Crystal	Space group	System	Method	Result	experimental value
B4C	Cm	-	DFT-r2SCAN	magnetic moment 0.00 μ_B/atom	-
monoclinic Na₂O₂·2H₂O	C2/m, monoclinic	-	r²SCAN+rVV10	bulk modulus B 45 GPa	-
LiMgCuGe	F-43m	-	DFT-PBE	mean atomic volume 14.8 Å3/atom	-
tetragonal ThAlTe	I4/mmm, tetragonal	-	DFT-PBE	theoretical density 7.67 g cm⁻³; energy relative to the most stable decomposition products 138 meV/atom; cohesive energy (E_coh) 4.76 eV/atom; D(EF) 0.62 per eV per atom	-
BiReO4	Cmcm	-	DFT-PBE	bulk modulus B 133 GPa	-
monoclinic Hg₂TlBr₅	P2₁/m, monoclinic	-	r²SCAN+rVV10	shear modulus 4 GPa; Young's modulus E 11 GPa	-
RbAuBr3Cl	C2	-	DFT-HSE06	theoretical VBM–CBM gap 2.44 eV	-
LiSbSe2	R-3m	-	DFT-r2SCAN	magnetic moment 0.00 μ_B/atom	-
Ba2Pt2Sn	Fdd2	-	DFT-r2SCAN	mean atomic volume 28.0 Å3/atom	-
monoclinic Sr₂V₃O₉H	P2₁/m, monoclinic	-	r²SCAN+U	max. atomic moment 1.50 μB; saturation magnetic polarisation Js 0.00 T; energy advantage of parallel spin alignment over the best alternative arrangement -12 meV per magnetic atom	-
NiThO3	Pm-3m	-	r²SCAN linear response	spin-wave bandwidth (linear response) 344 meV; Weiss constant θ from linear-response Jij -1002 K; spin-wave velocity vsw from linear-response theory 115.9 km/s	-
tetragonal NaKO	P4/nmm, tetragonal	-	DFT-PBE	formation energy -1.09 eV/atom	-
Pr2FeIrO6	P21/c	-	DFT-r2SCAN	formation energy -2.45 eV/atom	-
trigonal sodium aluminate	P3₁21, trigonal	-	DFT-r2SCAN	mean atomic volume 12.1 Å3/atom	-
triclinic MnCoBa₂O₄	P-1, triclinic	-	r²SCAN+U	mean atomic volume 16.8 Å3/atom	-
cubic IrGd	Fm-3m, cubic	-	DFT-r2SCAN	theoretical density 12.62 g cm⁻³; cohesive energy (E_coh) 6.00 eV/atom; D(EF) 0.11 per eV per atom	-
pyrite-type SiP2	Pa-3	no spin	DFT-r2SCAN	bulk modulus B 120 GPa	SiP2 (phase not stated): bulk modulus 128.4 GPa (298 K)
triclinic SnTl₂S₃	P-1, triclinic	-	DFT-r2SCAN	magnetic moment 0.00 μ_B/atom	-
trigonal bismuth telluroiodide	P3m1, trigonal	-	r²SCAN+rVV10	theoretical Eg^dir 1.50 eV	BiTeI (P-3m1): band gap 0.38 eV
cubic IrMnP	F-43m, cubic	-	DFT-r2SCAN	formation energy -0.44 eV/atom	-
tetragonal Bi₂NdO₄Br	P4/mmm, tetragonal	-	DFT-PBE	theoretical density 7.83 g cm⁻³; energy relative to the most stable decomposition products -69 meV/atom	-
orthorhombic InBa₂SbSe₅	Cmc2₁, orthorhombic	-	DFT-HSE06	theoretical VBM–CBM gap 1.50 eV	band gap 1.92 eV (powder)
cubic IrTeI	F-43m, cubic	-	r²SCAN+D3	magnetic moment 0.00 μ_B/atom	-
tetragonal zinc indium telluride	I-4, tetragonal	-	rev-vdW-DF2	theoretical VBM–CBM gap 0.76 eV	band gap 1.4 eV (indirect, photoconductivity)